Simulation summary

PBEsol gives Ru3Ir2Ni2 (space group R-3m) (-1% biaxial strain in the (10-10) plane) a density of states within about 0.2 eV of the Fermi energy of 1.234 states/eV per atom, a strain energy per atom of 5.217 meV per atom and a mean in-plane stress σ∥ (positive = tensile) of -6.608 GPa.
r2SCAN predicts that ordered In0.5Ga0.5P0.5Sb0.5 (space group P3m1) has a heat of formation of -0.29 eV atom⁻¹.
SevenNet-0 (machine-learned potential) gives Mn5Ni (space group Amm2) a Voigt–Reuss–Hill shear modulus of 63.53 GPa, an aggregate Young's modulus Y (VRH) of 171.6 GPa, a νH of 0.351, a longitudinal wave speed cL in a polycrystal of 5.728 km/s, an aggregate shear-wave velocity VS of 2.748 km/s and a ΘD (elastic) of 414.0 K.
PBEsol predicts that TiMnO3 (space group R3c) (at 7.5 GPa) has a calculated band-gap energy of 0.64 eV.
LDA gives RbBaP (space group F-43m) a c44 of 7.59 GPa, a νH of 0.331, a longitudinal wave speed cL in a polycrystal of 3.239 km/s, an aggregate shear-wave velocity VS of 1.628 km/s and a ΘD (elastic) of 164.4 K.
HSE12s predicts that AuCuLi8 (space group I4_1/a) (+1% biaxial strain parallel to (001), zero out-of-plane strain) has a density of states within about 0.4 eV of the Fermi energy of 0.339 states/eV per atom.
SOGGA predicts that CFe2Ga (space group P-6m2) ((10-10) plane strained biaxially by -3%) has a magnetic moment per atom of 0.00 μ_B/atom.
PET-OMAD-S+D3(BJ) (machine-learned potential) predicts that KBe2F5 (space group C2) (+1% uniaxial strain along [001]) has a cell volume per atom of 12.8 Å³/atom.
PBEsol predicts that Mg5PbSSe5 (space group R3) has a cell volume per atom of 27.0 Å³/atom.
rVV10 gives C10H7N3 (space group P-1) (+2.4% biaxial strain in the (010) plane) a strain energy per atom of 0.806 meV per atom and a mean in-plane stress σ∥ (positive = tensile) of 0.520 GPa.
PBEsol gives bismuth sulfide (space group P31c) ((0001) plane strained biaxially by +1.6%) a cell volume per atom of 25.5 Å³/atom. Measurements on unstrained Bi2S3 (Pnma) find a volume of 25.35 Å³/atom (diffraction).
HSE12s predicts that SiSb4Te7 (space group P-3m1) (-2.4% biaxial strain in the (0001) plane) has a calculated band-gap energy of 0.22 eV.